With r2SCAN, we obtain for the (100) surface of LaAgSb2 (P4/nmm) (4.4 Å film) a D(E) averaged from about 0.2 eV below to about 0.2 eV above E_F of 0.340 states/eV per atom.
With vdW-DF2, we obtain for the (100) surface of NiTiSi2 (Pmn2_1) (5.7 Å thick film) a D(E) averaged from about 0.2 eV below to about 0.2 eV above E_F of 0.731 states/eV per atom.
With PBE+D3(BJ), we obtain for a 2D sheet of ordered BiSbS0.5Te2.5 (Pm) (1 ML) a cleavage energy of 0.40 J/m².
With PBE, we obtain for the (100) surface of ordered Ge0.5Sn0.5O2 (Cmmm) (6.5 Å thick film) an IP of 8.11 eV.
With PBE0@PBE, we obtain for the (11-20) surface of ferroelectric LiTaO3 (R3c) (5.2 Å film) an IP of 7.90 eV.
With PW91, we obtain for the (11-20) surface of ordered Mg0.5Zn0.5O (P3m1) (6.6 Å thick film) a calculated band gap of 2.30 eV. As measured, Mg0.5Zn0.5O (alloy) has a band gap of 4.5 eV (film, metastable solid solution).
Calculations on a 2D sheet of ordered W0.25Mo0.75Se0.5Te1.5 (Pm) (1 ML) with r2SCAN yield a D(E) averaged from about 0.2 eV below to about 0.2 eV above E_F of 0.205 states/eV per atom.
Calculations on a 2D sheet of PtTe2 with PBE yield an electron affinity (EA) of 4.04 eV.
With revPBE, we obtain for a 2D sheet of ordered W0.5Mo0.5Se0.75S0.25Te (remark: doubtful) an electron affinity (EA) of 4.15 eV.
Calculations on a 2D sheet of r-BN (thickness of 2 layers) with r2SCAN+rVV10 (remark: doubtful) yield an IP of 5.98 eV.
Calculations on the (001) surface of K (Im-3m) (13.0 Å film) with PBEsol yield a D(E) averaged from about 0.2 eV below to about 0.2 eV above E_F of 0.819 states/eV per atom.
Calculations on Ag3NaGe2S6 (P1) with rSCAN (remark: doubtful: it includes the strain energy of another functional's geometry) yield an E_form of -0.47 eV/atom.
Calculations on SnAg2BaS4 (I222) with PBE yield an average volume per atom of 26.2 A^3/atom. Experiment gives SnAg2BaS4 (I222) a volume of 24.78 Å³/atom (diffraction).
With PBEsol, we obtain for the (111) surface of vacancy-ordered double perovskite Rb2SnBr6 (Fm-3m) (18.4 Å film) an electron affinity (EA) of 5.02 eV.
Calculations on ordered SnS1.5Se0.5 (P2/m) with PBE+D3(BJ) yield a lattice parameter a of 6.416 Å, a cell parameter along the b axis of 3.709 Å and a lattice parameter c of 11.73 Å.
Calculations on a sheet of NbS2 with PBEsol yield a WF of 6.11 eV.